Simulation summary

Formula	Symmetry	Case	measured	Theory	Remark	Result
ZnHg₂SSe₂	Cmc2₁	-	-	PBEsol	-	volume 25.3 Å³ per atom
Sn₆Cu₅Au	C2/m	-	-	PET-MAD-S 1.6 (machine-learned potential)	-	shear modulus (Hill average) 27.78 GPa; Young's modulus (Hill average) 75.05 GPa; Poisson's ratio (Hill average) 0.351; longitudinal speed of sound in a polycrystal 3.717 km/s; transverse speed of sound in a polycrystal 1.782 km/s; elastic Debye temperature 222.0 K
gamma-glycine (C₂H₅NO₂)	-	-	volume 7.80 Å³/atom (173 K, diffraction)	r2SCAN+D3(BJ)	-	volume 7.5 Å³ per atom
Cr₃Fe₂S₈	R3m	-	-	PBEsol	doubtful	density 4.236 g/cm³; mean distance to the nearest neighbour 2.225 Å; lattice constant a 6.714 Å; lattice constant c 15.79 Å; mean distance from the S site to its first shell of neighbours 2.301 Å
WNb₅C₃N₃	P3m1	(101̄0) plane strained biaxially by -2.25%, remaining dimensions unchanged	-	PBEsol	-	density of states within about 0.4 eV of the Fermi level 0.358 states/eV per atom; energy relative to the unstrained cell 30.36 meV/atom; mean in-plane stress, positive in tension -20.75 GPa
PdPt₇	Fm3̄m	3 GPa	-	OFR2	-	density of states within about 0.2 eV of the Fermi level 1.819 states/eV per atom
LiAs₃O₈	C2/m	(001) biaxial strain, ε = -3%	-	CHGNet 0.3.0 (machine-learned potential)	-	volume 12.2 Å³ per atom
calcium selenite	P2₁/c	(010) plane strained biaxially by +1.5%, remaining dimensions unchanged	-	PBEsol	-	energy relative to the unstrained cell 1.974 meV/atom; mean in-plane stress, positive in tension 1.811 GPa
C₂H₆Zn	P2₁/c	8 GPa	-	LDA	-	calculated band gap 3.47 eV
Y2ScIrAl3Sn2	Amm2	-	-	PBEsol	-	bulk modulus 92 GPa
Al8C2S7O	Cm	+0.75% biaxial strain in the (010) plane	-	r2SCAN	-	volume 18.8 Å³ per atom
T′-type La-326	-	(001) biaxial strain, ε = -1.2%	-	PBEsol+DMFT	-	calculated band gap 0.00 eV
Ag₃RhBa₄	R3̄m	-	-	LDA	-	density of states within about 0.2 eV of the Fermi level 0.575 states/eV per atom
AlTi₃Te₆	R3̄	-	-	PBEsol	-	lowest optical phonon at the zone centre (negative if imaginary) 52.75 cm⁻¹
Mg₂CaGe₂	I4/mmm	-	-	HSE06	-	calculated band gap 0.00 eV
CdGdCsSe₃	Cmcm	-	-	HSE06	-	largest spin moment on one atom 7.007 μB
PtFe₇	P4/mmm	-	-	r2SCAN	-	magnetic moment 2.47 μB per atom
C8H18N2Te4	C2/m	at 0.5 GPa	-	DD-RSH-CAM	-	calculated smallest direct gap 2.082 eV
Sn₂CaBa₃O₉	P3̄m1	(101̄0) plane strained biaxially by -3%, remaining dimensions unchanged	-	vdW-DF-C09	-	density of states within about 0.4 eV of the Fermi level 0.810 states/eV per atom
C₂H₅N₁₁O₂	P1̄	3 GPa	-	M05-2X	-	calculated smallest direct gap 6.058 eV
FeTiN	P4/nmm	-	-	PBEsol+DMFT	-	calculated band gap 0.00 eV
SnTiO3	I4/m	-	-	r2SCAN	-	formation energy -2.54 eV per atom
SnMg₂SiN₄	I4̄	[001] axis strained uniaxially by -1%	-	PBEsol	-	mean transverse strain 0.400 %
PtZr₂HfSe₈	P1	-	-	r2SCAN+D3(BJ)	-	formation energy -1.24 eV per atom